Computed values

PBEsol predicts that the molybdenum cobalt silicide MoCo3Si4 [R3, no. 146] (+1% biaxial strain in (0001), no Poisson relaxation) has a density of states within about 0.2 eV of the Fermi level of 0.768 states/eV per atom, an energy relative to the unstrained cell of 3.298 meV/atom and a mean in-plane stress, positive in tension of 4.463 GPa.
Experimentally, unstrained PtS (P42/mmc) has an optical gap of 0.8 eV (298 K). CAM-B3LYP predicts that the platinum sulfide PtS [P42/m, no. 84] (biaxially strained by -2% in the (100) plane) has a calculated smallest direct gap of 4.192 eV.
HSE06 gives FePd3Ag intermetallic [Cmcm, no. 63] (remark: doubtful: it includes the strain energy of another functional's geometry) an energy of formation of -0.21 eV per atom.
Experiment gives SnS2 (P-3m1) at ambient pressure a smallest direct gap of 2.88 eV (optical measurement). TASK predicts that SnS2 [R-3m] (at 2 GPa) has a calculated smallest direct gap of 2.419 eV.
PET-OMat-S (machine-learned potential) predicts that Lu6ZnAl5 intermetallic [Cmmm, no. 65] has a volume of 21.7 Å³ per atom.
PBEsol gives BaNaSeF [P4/nmm, no. 129] (remark: without LO-TO splitting) a top optical phonon of 286 cm⁻¹.
PET-OMat-S (machine-learned potential) gives PtCoCu6 intermetallic [P4/mmm, no. 123] a volume of 12.2 Å³ per atom.
HSE06 gives the sodium chromium hydride Na3CrH6 [C2/m, no. 12] a net moment of 0.30 μB per atom.
PBEsol predicts that Ag2CuAl5 intermetallic [Cmmm, no. 65] (biaxially strained by -1.5% in the (010) plane) has a density of states within about 0.2 eV of the Fermi level of 0.335 states/eV per atom, an energy relative to the unstrained cell of 5.028 meV/atom and a mean in-plane stress, positive in tension of -3.463 GPa.
optB88-vdW gives SrCoCuZn intermetallic [R3m, no. 160] (remark: doubtful: it includes the strain energy of another functional's geometry) an energy of formation of -0.04 eV per atom.
AK13 gives NO2 [P-1, no. 2] (P = 3 GPa) (remark: doubtful) a hole mass (harmonic mean over directions) of 2.039 m_e.
r2SCAN+rVV10 gives the iron palladium selenide FePdSe4 [C2/m, no. 12] (FM configuration) (remark: doubtful) a volume of 19.7 Å³ per atom.